Calculated properties

With r²SCAN+U, we obtain for orthorhombic Fe₂O₅Sr₃ (Immm) a bulk elastic modulus of 108 GPa.
With r²SCAN+rVV10, we obtain for rhombohedral Al₁₅As₄CoSb₁₂ (R3m) a bulk elastic modulus of 61 GPa.
Calculations on orthorhombic MoSeTe (Pnma) with r²SCAN+rVV10 yield a bulk elastic modulus of 41 GPa.
As measured, BInO3 (R-3c) has a bulk modulus of 158 GPa (synchrotron powder XRD in a diamond anvil cell at room temperature). Calculations on calcite-type BInO₃ with r²SCAN+rVV10 yield a bulk elastic modulus of 179 GPa.